Computed values

- Li2Ta2SeS3 in P3m1, trigonal: HSE06 E_f -1.4 eV atom⁻¹
- HfNb3Si2C6 in P3m1, trigonal: r2SCAN E_f -0.1 eV atom⁻¹
- Ta2GaC in R-3m, rhombohedral: r2SCAN+SOC (remark: doubtful: it includes the strain energy of another functional's geometry) E_f -0.5 eV atom⁻¹
- LaGa2 in Fd-3m, cubic: r2SCAN+rVV10 E_f -0.7 eV atom⁻¹; vs measured: LaGa2 (P6/mmm): formation enthalpy = -207.6 kJ/mol (298 K, direct synthesis calorimetry)
- Co2Ni in Pnma: r2SCAN E_f 0.0 eV atom⁻¹
- HgCu5 in Amm2, orthorhombic: RPA@r2SCAN E_f 0.1 eV atom⁻¹
- MoCu5 in Cmmm, orthorhombic: BEEF-vdW E_f 0.3 eV atom⁻¹
- Pt7Co in I4/mmm: PBEsol (remark: not the ground state) E_f 0.0 eV atom⁻¹
- Li2TeCl6 in P-31c, trigonal: vdW-DF3-opt1 E_f -1.3 eV atom⁻¹
- Ba2Sr2Zn in I4/mmm, tetragonal: LDA (remark: doubtful: it includes the strain energy of another functional's geometry) E_f 0.0 eV atom⁻¹
- LuGaO3 in Imma, orthorhombic: WC E_f -2.8 eV atom⁻¹
- BaRh2Ge2 in I4/mmm, tetragonal: PBEsol E_f -0.8 eV atom⁻¹
- Li3TaSe4 in I-42m, tetragonal: PET-OMAD-S (machine-learned potential) E_f -1.0 eV atom⁻¹
- InBSb2 in P3m1: HSE06 (remark: doubtful: it includes the strain energy of another functional's geometry) E_f 0.3 eV atom⁻¹
- CaMnRhP2 in I-4m2, tetragonal: TM (remark: doubtful: it includes the strain energy of another functional's geometry) E_f -0.9 eV atom⁻¹
- Mg4PdAg2 in R-3m, rhombohedral: MS2 (remark: doubtful: it includes the strain energy of another functional's geometry) E_f -0.3 eV atom⁻¹
- SrN6 in P21/m, monoclinic: PET-OMat-S (machine-learned potential) E_f -0.3 eV atom⁻¹; vs measured: SrN6 (Fddd): formation enthalpy = 1.7 kcal/mol
- Y4SiPTeSe in Imma, orthorhombic, C2/m atomic arrangement with 100% mixed pairs: r2SCAN E_f -1.6 eV atom⁻¹
- SnSiAs2 in I-42d: PET-MAD-S 1.6 (machine-learned potential) E_f 0.1 eV atom⁻¹
- BaCu2O4 in I41/a, tetragonal: PBEsol E_f -1.2 eV atom⁻¹
- Sr4Zr3O10 in I4/mmm, tetragonal: HSE06 E_f -3.4 eV atom⁻¹
- ZnGa2GeO6 in R3: r2SCAN E_f -1.9 eV atom⁻¹
- Ir3Ni2GeSi4 in Amm2, orthorhombic: rMS-RPBEl (remark: doubtful: it includes the strain energy of another functional's geometry) E_f -0.3 eV atom⁻¹
- PdBiSe in P213: MACE-MPA-0 (machine-learned potential) E_f -0.4 eV atom⁻¹